First-principles data

| Crystal | Space group | System | Theory | Remark | Result | experimental value |
|---|---|---|---|---|---|---|
| NaLuS2 (sodium lutetium sulfide) | R-3m, rhombohedral | - | PBE+D3 | - | volume 21.3 Å³/atom | volume = 21.49 Å³/atom (293 K, diffraction) |
| ordered AgGa1.75Al0.25 | Amm2, orthorhombic | - | WC | - | calculated band gap 0.00 eV | - |
| diamond cubic silicon | Fd-3m, cubic | - | PBE+SOC | - | volume 20.8 Å³/atom | volume = 20.02 Å³/atom (diffraction) |
| Al2NPSr4 | Amm2, orthorhombic | - | r²SCAN | - | formation energy -0.48 eV/atom | - |
| Al4GaN6Y | Cm, monoclinic | biaxially strained by +0.5% in the (001) plane | PBE | doubtful | hole mass (harmonic mean over directions) 2.207 m_e | - |
| LiNaO6Ta2 | R32, rhombohedral | - | MACE-MPA-0 (machine-learned potential) | without LO-TO splitting | highest zone-center phonon 919 cm-1 | - |
| ordered AlAs0.5Sb0.5 | P-4m2, tetragonal | - | PBEsol | - | bulk modulus 62 GPa | - |
| Bi2KLiO6 | R32, rhombohedral | ε = -3% along [1-100], all other strain components zero | PBEsol | - | calculated band gap 0.23 eV | - |
| AgAlO2 (silver aluminum oxide) | R3m, rhombohedral | at 3 gigapascals | LDA | - | hole mass (harmonic mean over directions) 1.121 m_e | - |
| CSiW2 | P-6m2, hexagonal | - | r²SCAN | - | volume 12.5 Å³/atom | - |
| Ir7GeSi | P3m1 | - | PBE | - | density 17.42 g/cm³; mean distance to the nearest neighbour 2.457 Å; lattice constant a 4.242 Å; lattice constant c 8.845 Å; mean distance from the Ir site to its first shell of neighbours 2.829 Å | - |
| CCo2S | Pmn21, orthorhombic | biaxially strained by -1% in the (010) plane | PBE | - | density of states within about 0.2 eV of the Fermi level 0.745 states/eV per atom; energy relative to the unstrained cell 2.408 meV/atom; mean in-plane stress, positive in tension -3.366 GPa | - |